PBEsol predicts that NaPd3H in Pm-3m (compare: mixture) has a volume in PBEsol of 12.82 Å³ per atom and a formation energy in PBEsol of -0.107 eV per atom.
PBEsol gives Li3Cu2SbO6 in C2/m (compare: mixture) a volume in PBEsol of 9.70 Å³ per atom, a formation energy in PBEsol of -1.417 eV per atom and a largest moment on an atom in PBEsol of 0.56 μB.
PBEsol gives CaF2 in Pnma (compare: structure) a volume in PBEsol of 12.19 Å³ per atom and a formation energy in PBEsol of -3.912 eV per atom. Measurements on CaF2 (Fm-3m) find a volume of 13.59 Å³/atom (diffraction). Measurements on CaF2 (fluorite, Fm-3m) find a formation enthalpy of -1228 kJ/mol (298.15 K).
PBEsol gives LaNiAl4 in Cmcm (compare: mixture) a volume in PBEsol of 18.03 Å³ per atom and a formation energy in PBEsol of -0.540 eV per atom.
PBEsol predicts that NaZnP in P4/nmm (compare: structure) has a volume in PBEsol of 18.33 Å³ per atom and a formation energy in PBEsol of -0.412 eV per atom.
PBEsol predicts that beta-nickel hydride (compare: elements) has a volume in PBEsol of 6.18 Å³ per atom and a formation energy in PBEsol of -0.136 eV per atom. Experimentally, it has a formation enthalpy of -4.4 kJ/mol.
PBEsol gives cadmium cyanamide (CdCN2) in R-3m (compare: mixture) a volume in PBEsol of 13.02 Å³ per atom and a formation energy in PBEsol of 0.068 eV per atom. Experimentally, it has a volume of 13.10 Å³/atom (diffraction).
PBEsol gives NbNi5Ga4 in P63/mmc (compare: mixture) a volume in PBEsol of 12.42 Å³ per atom and a formation energy in PBEsol of -0.409 eV per atom.
PBEsol predicts that CaMg2Bi2 in P63/mmc (compare: structure) has a volume in PBEsol of 30.16 Å³ per atom and a formation energy in PBEsol of -0.526 eV per atom. Measurements on CaMg2Bi2 (P-3m1) find a volume of 29.57 Å³/atom (173 K, diffraction).
PBEsol gives PdBi2 in I4/mmm (compare: structure) a volume in PBEsol of 24.10 Å³ per atom and a formation energy in PBEsol of -0.237 eV per atom. In the lab, PdBi2 (I4/mmm) shows a volume of 24.46 Å³/atom (diffraction).
PBEsol gives anti-CdI2-type dititanium oxide (compare: structure) a volume in PBEsol of 11.89 Å³ per atom and a formation energy in PBEsol of -1.905 eV per atom.
PBEsol predicts that Mg3In in Fm-3m (compare: structure) has a volume in PBEsol of 22.13 Å³ per atom and a formation energy in PBEsol of -0.053 eV per atom.
PBEsol predicts that rhodium monotelluride (RhTe) in P6_3/mmc (compare: structure) has a volume in PBEsol of 19.48 Å³ per atom and a formation energy in PBEsol of -0.324 eV per atom. As measured, it has a volume of 19.51 Å³/atom (diffraction).
PBEsol gives rhodium oxyhydroxide (RhO(OH)) in R3m (compare: structure) a volume in PBEsol of 9.06 Å³ per atom and a formation energy in PBEsol of -0.915 eV per atom.
PBEsol predicts that LiPtAl2 in Fm-3m (compare: mixture) has a volume in PBEsol of 13.76 Å³ per atom and a formation energy in PBEsol of -0.829 eV per atom. Experimentally, LiPtAl2 (Fm-3m) has a volume of 13.44 Å³/atom (diffraction).
PBEsol predicts that BaAgH in Cmcm (compare: mixture) has a volume in PBEsol of 23.04 Å³ per atom and a formation energy in PBEsol of -0.321 eV per atom.